Computed values

When PbMo₄Re₂Se₈ [P1̄] is calculated with HSE06, on the structure from r2SCAN+rVV10, the HSE06 electronic dielectric constant is 13.88. When Nb2BN [Cmcm] is calculated with r2SCAN meta-GGA, the magnetic moment is 0.00 Bohr magnetons per atom. We ran r2SCAN meta-GGA on Mo2Al2GeSi [P4mm] (remark: the magnetic order is undecided) and found that its magnetic moment is 0.15 Bohr magnetons per atom. We ran r2SCAN+rVV10 on CuPt₂O₃ [Cccm] and found that its atomic volume is 12.0 Å³ per atom. When AgIn6Se7 [R-3] is calculated with r2SCAN with the coupling to phonons, the linear specific heat coefficient at the r2SCAN level is 18.22 mJ/(mol K²). When the (100) surface plane of Cd₂PCl [I4̄2d] is calculated with r2SCAN meta-GGA, the surface energy per unit area is 0.41 J/m^2. When YCrGeO₅ [Pbam] is calculated with r2SCAN+U, the heat of formation is -2.78 eV per atom. When thallium indium diselenide [Fd3̄m] is calculated with r2SCAN meta-GGA, the G is 19 GPa and the Young's modulus (Y) is 50 GPa. When MgHfN2 [R-3m] (temperature: 300) is calculated with Boltzmann equation in PET-MAD, on a structure that the potential relaxed and DFT didn't, the ratio of coherences' conductivity κC to total lattice thermal conductivity at 300 K (Boltzmann equation, machine-learned force field) is 1.33 %, the 4ph share of the total scattering rate of heat-carrying phonons at 300 K (phonon BTE with an ML potential) is 6.2 %, the phonon mean free path at 50% cumulative lattice thermal conductivity at 300 K (BTE, machine-learning potential) is 50.4 nm, the phonon thermal conductivity along a at 300 K from the BTE with MLIP force constants is 20.53 W/(m·K), the lattice thermal conductivity κb at 300 K from BTE calculations with an ML potential is 20.53 W/(m·K) and the lattice thermal conductivity along the c axis at 300 K (BTE, MLIP) is 13.71 W/(m·K). When CaNb₂CN₂ [R3̄m] is calculated with r2SCAN meta-GGA, the calculated density is 6.26 g/cm³, the energy above the lowest-energy combination of other phases is 70 meV/atom, the cohesion energy is 6.45 eV per atom and the total DOS at the Fermi energy is 0.19 per eV per atom. We ran r2SCAN+rVV10 on arsenic monoselenide [P2₁/c] and found that its heat of formation is -0.09 eV per atom. When As4Se4 (monoclinic, P21/c) is measured, the formation enthalpy is -154 kJ/mol (298.15 K). When AlGeTe [R3̄m] is calculated with r2SCAN+rVV10, the heat of formation is -0.33 eV per atom. We ran Boltzmann transport at a constant relaxation time (r2SCAN's bands fitted to HSE06's, with spin-orbit coupling) on Ni3Hf7S14 [P-3] (temperature: 300, bands: hse06, doping: 20) and found that its CRTA Seebeck coefficient α at a p-type carrier density of 10²⁰ cm⁻³ and 300 K is 261 uV/K, its inertial (conductivity) effective mass at 300 K with 10²⁰ holes/cm³ is 1.42 m_0, its p-type Nv*K* at 300 K and a carrier density of 10²⁰ cm⁻³ is 3.8, its peak thermoelectric power factor (PF) for holes at 300 K with a constant relaxation time of 10 fs is 20.7 μW/(cm K²), its maximum p-type power factor along the best axis at 300 K (τ = 10 fs) is 36.8 μW/(cm K²) and its p-type power factor anisotropy at 300 K (best-axis peak over worst-axis value at the same doping) is 2.8. We ran HSE06 hybrid DFT on AlSiP₃ [Pnma] and found that its calculated smallest valence-to-conduction band separation at the same k-point is 1.30 eV. We ran r2SCAN, from the Fermi surface on Au3Hg [P63/mmc] and found that its average plasma frequency ωp is 7.90 eV. When Fe₃Ge₂O₈ [P2₁/c] is calculated with r2SCAN+U, the atomic volume is 11.2 Å³ per atom. As measured, Fe3Ge2O8 (P21/c) has a volume of 11.06 Å³/atom (diffraction).